DFT results

Calculations on MnGaSe₂I (P2/m) with DFT-PBEsol yield a formation enthalpy of -0.23 eV per atom.

With PBE0, we obtain for vacancy-ordered double perovskite cesium hexachlorotitanate a calculated band gap E_g of 4.39 eV. As measured, Cs2TiCl6 (Fm-3m) has an optical gap of 2.54 eV (film, optical absorption onset).

With RPBE, we obtain for lonsdaleite (C) (P63/mmc) (-1.5% biaxial strain in the (10-10) plane) a calculated direct band gap of 4.671 eV. In the lab, unstrained C (diamond) shows a smallest direct gap of 7.3 eV (E0' transition).

With MACE-MPA-0 (machine-learned potential), we obtain for KAl₄O₆I (P6/mmm) an atomic volume of 21.3 Å3/atom.

With MACE-MPA-0 (machine-learned potential), we obtain for CoPd2Ni (Cm) an atomic volume of 13.4 Å3/atom.

Calculations on tin tungsten oxide (SnWO₅) (Pmn2₁) with DFT-PBEsol yield a calculated direct band gap of 1.054 eV.

With DFT (LDA), we obtain for wurtzite cadmium sulfide (P6₃mc) a formation enthalpy of -0.67 eV per atom. In the lab, CdS (P63mc) shows a formation enthalpy of -144 kJ/mol (298 K).

Calculations on BaMnSb2 (I4/mmm) (at 0.5 GPa) with PET-OMat-S (machine-learned potential) yield an atomic volume of 30.1 Å3/atom. In the lab, BaMnSb2 (I4/mmm) at ambient pressure shows a volume of 31.22 Å³/atom (diffraction).

With DFT-PBE, we obtain for sphalerite (zinc sulfide) a calculated band gap E_g of 2.01 eV. Measurements on it find a band gap of 3.68 eV (zinc blende, direct, bulk).

Calculations on zirconium vanadium silicide (ZrVSi₄) (P2) with LAK yield a DOS within ~0.4 eV of E_F of 0.316 states/eV per atom.

With DFT-PBE, we obtain for AgAlSeS (I2₁2₁2₁) (remark: without LO-TO splitting) a top zone-centre optical mode of 406 cm⁻¹.

Calculations on tantalum niobium nitride (Ta₂NbN₃) (P6₃/mmc) with DFT-PBEsol yield a lattice parameter a of 2.896 angstrom, a length of lattice vector c of 17.52 angstrom, a ρ of 12.97 g/cm3 and an average nearest-neighbor distance of 2.213 angstrom.

Calculations on ordered Ge₂.₅Si₀.₅N₄ (I-4) (+2.4% biaxial strain in the (001) plane, other dimensions held) with PET-MAD-S 1.6 (machine-learned potential) yield a strain energy per atom of 18.26 meV/atom and an average in-plane stress (σ_xx + σ_yy)/2 (tensile > 0) of 10.59 GPa.

With PET-OMat-S (machine-learned potential), we obtain for Au3CuSn4 (P-3m1) a formation enthalpy of -0.17 eV per atom.

With DFT-PBEsol, we obtain for Fe3Al3Se4O4 (R3m) (on the lattice of Fe3Al3S4O4) a DOS within ~0.4 eV of E_F of 0.416 states/eV per atom, a spin polarization around the Fermi energy of -21.55 % and a maximum local spin moment of 2.537 μB.

With DFT-PBE, we obtain for terbium cobalt gallium sulfide (Tb₃CoGaS₇) (P6₃) (remark: 4f levels left out) a calculated gap between occupied and unoccupied bands at the sampled k-points (may overestimate the band gap, reported as 0 below 0.1 eV) of 0.00 eV.